First-principles data

Calculations on NaLi3TiS4 (P-43m) with r2SCAN meta-GGA (remark: doubtful) yield an effective mass of electrons of 2.33 mₑ. Calculations on intermetallic Zr5Ru3 (P4/mmm) (uniaxial strain ∥ [110]: -2.25%) with HSE06 hybrid DFT yield a volume of 18.3 Å3/atom. With DFT-LDA, we obtain for half-Heusler TiRhSb a calculated smallest valence-to-conduction band gap at the same k-point of 1.703 eV. Calculations on intermetallic AuSn2Bi (C2/m) with r2SCAN meta-GGA yield an a-axis length of 7.461 Å, a unit-cell parameter b of 4.276 Å, a cell parameter along the c axis of 7.160 Å, a volumetric mass density of 9.963 g/cm^3, an average nearest-neighbor distance ⟨d_NN⟩ of 2.922 Å and an avg. distance from Bi to its 6 NNs of 3.158 Å. Calculations on SrCaO2 (P4/mmm) (at 8 GPa) with GGA-PBEsol yield a volume of 14.4 Å3/atom. With r2SCAN meta-GGA, we obtain for K2NiF4-type Sr2VO4 ((100) in-plane biaxial strain of +2.4%, no out-of-plane cell relaxation) a density of states within about 0.2 eV of the Fermi energy of 0.304 states/eV per atom, a DOS spin polarization near E_F of 99.01 %, a largest atomic spin magnetic moment of 0.870 Bohr magnetons, a strain energy of 14.80 meV per atom and a mean in-plane stress (negative in compression) of 6.994 GPa. With optB88-vdW, we obtain for yttrium indium scandium oxide (YIn2ScO6) (P1) (remark: doubtful: it includes the strain energy of another functional's geometry) a heat of formation of -2.81 eV atom⁻¹. With GGA-PBEsol, we obtain for ordered Cd0.5Hg0.25Zn0.25Se0.25S0.75 (Pmm2) a longitudinal sound speed in the polycrystalline material of 3.923 km/s, an isotropic aggregate V_S of 1.846 km/s and a Debye temperature derived from elastic moduli of 213.9 K. With HSE06 hybrid DFT, we obtain for ordered CdS0.2Te0.8 (R3m) (uniaxial strain ∥ [1-100]: -0.8%) a mean lateral strain ε_lat of 0.263 %. With TASK, we obtain for rubidium lithium magnesium oxide (RbLiMgO2) (C2/m) an effective mass of electrons of 0.48 mₑ. With GGA-PBEsol, we obtain for Na2AgPO4 (I-42m) a compression modulus of 67 GPa. With GGA-PBEsol, we obtain for rubidium lutetium telluride (RbLuTe2) (P63/mmc) a zero-frequency electronic refractive index (directional average) of 2.637 and a Δn (n_e − n_o) of -0.421. With GGA-PBEsol, we obtain for scandium dioxide (P-1) a lowest optical phonon frequency at Γ (imaginary shown as negative) of 91.65 cm⁻¹. With HSE06 hybrid DFT, we obtain for intermetallic Ta2RuAl (Immm) a heat of formation of -0.43 eV atom⁻¹. Calculations on intermetallic V2In3 (C2/m) with HSE12 yield a volume of 18.9 Å3/atom. With r2SCAN meta-GGA, we obtain for lanthanum copper oxide (LaCuO2) (P63/mmc) a volume of 18.1 Å3/atom. As measured, LaCuO2 (R-3m) has a volume of 18.10 Å³/atom (diffraction). With HISS, we obtain for scandium potassium selenide (ScKSe2) (R3m) a calculated smallest valence-to-conduction band gap at the same k-point of 3.014 eV. Calculations on rhodium palladium oxide (RhPdO2) (R-3m) with GGA-PBEsol (remark: without LO-TO splitting) yield an ω_max(Γ) of 674 cm⁻¹. In the lab, it shows a highest zone-centre phonon of 664 cm⁻¹ (delafossite, A1g, highest of Raman-active modes only, Raman scattering). Calculations on Sc2MnIr2Sn (P-3m1) with MACE-MPA-0 (machine-learned potential) (remark: without LO-TO splitting) yield an ω_max(Γ) of 220 cm⁻¹. Calculations on MoN2F4 (P-1) (at 1 GPa) with rVV10 yield a largest atomic spin magnetic moment of 1.198 Bohr magnetons. Calculations on rutile lead dioxide (+1.5% strain along the [100] axis, no transverse cell relaxation) with r2SCAN meta-GGA yield a lowest optical phonon frequency at Γ (imaginary shown as negative) of 63.01 cm⁻¹. Calculations on yttrium lutetium aluminum oxide (Y2LuAlO6) (R-3) (biaxially strained by -2% in the (10-10) plane) with GGA-PBEsol yield a total (electronic + ionic) dielectric constant of 19.5. Calculations on intermetallic Hf2ZrAl6 (P6/mmm) with r2SCAN meta-GGA yield a volumetric mass density of 6.396 g/cm^3, an average nearest-neighbor distance ⟨d_NN⟩ of 2.688 Å, an a-axis length of 7.653 Å, a cell parameter along the c axis of 3.123 Å and an average distance from the Hf site to its 14 nearest neighbors of 3.007 Å. Calculations on intermetallic RuIr2 (P-3m1) with r2SCAN meta-GGA yield a density of states within about 0.2 eV of the Fermi energy of 0.882 states/eV per atom, an average Fermi velocity of 6.612 10⁵ m/s, an isotropic shear modulus μ (Hill approximation) of 235.8 GPa, a polycrystalline Young's modulus (Hill) of 582.2 GPa, a second-order elastic constant C11 of 714.9 GPa and a second-order elastic constant C12 of 212.5 GPa.